DFT results

Crystal	Symmetry	Case	Method	Cell volume per atom [Å³/atom]	measured
Ru3Ir2Co	C2/m	+1% biaxial strain in the (100) plane	PET-OMat-S (machine-learned potential)	13.8	-
Sn2Ge3Si3	Cm	-0.5% uniaxial strain along [100]	GFN1-xTB (tight binding)	25.0	-
orthorhombic PtRu3	Imm2, no. 44	+2.25% biaxial strain in the (001) plane	DFT (PBEsol)	14.1	-
trigonal SnAl2MgO6	P-3m1, no. 164	-3% biaxial strain in the (0001) plane	vdW-DF2	11.8	-
orthorhombic YGe3	Cmcm, no. 63	-3% biaxial strain in the (001) plane	PET-MAD-S 1.6 (machine-learned potential)	19.8	-
tetragonal PbSnBa2O6	P4/mmm, no. 123	at 8 GPa	SevenNet-0 (machine-learned potential)	14.7	-
orthorhombic V2Ti3N5	Immm, no. 71	-	DFT (r2SCAN)	9.2	-
CdSb-type zinc monoantimonide	-	-2% uniaxial strain along [100]	DFT (r2SCAN)	24.2	unstrained ZnSb (Pbca): volume = 24.41 Å³/atom (diffraction)
cubic Al4ZnMgO8	F-43m, no. 216	-0.75% biaxial strain in the (111) plane	CHGNet 0.3.0 (machine-learned potential)	9.7	-
tetragonal NiCoSi4	P4/mmm, no. 123	-	SevenNet-0 (machine-learned potential)	13.1	-
orthorhombic barium titanium oxide	-	+1.5% uniaxial strain along [100]	MACE-MPA-0 (machine-learned potential)	13.5	unstrained BaTiO3 (Amm2): volume = 12.87 Å³/atom (diffraction)
Al2PAs	Cc	-	MACE-MPA-0 (machine-learned potential)	21.9	-
orthorhombic In6P5As	C222, no. 21	-	PET-OMAD-S (machine-learned potential)	25.9	-
tetragonal MoTi2N3	I4/mmm, no. 139	-	DFT (PBEsol)	9.5	-
cubic BaCl2	Fm-3m	-	r2SCAN+D3(BJ)	32.5	volume = 32.95 Å³/atom (diffraction)
orthorhombic BAlAs2	Pmn2_1, no. 31	-	PBE+D3(BJ)	18.1	-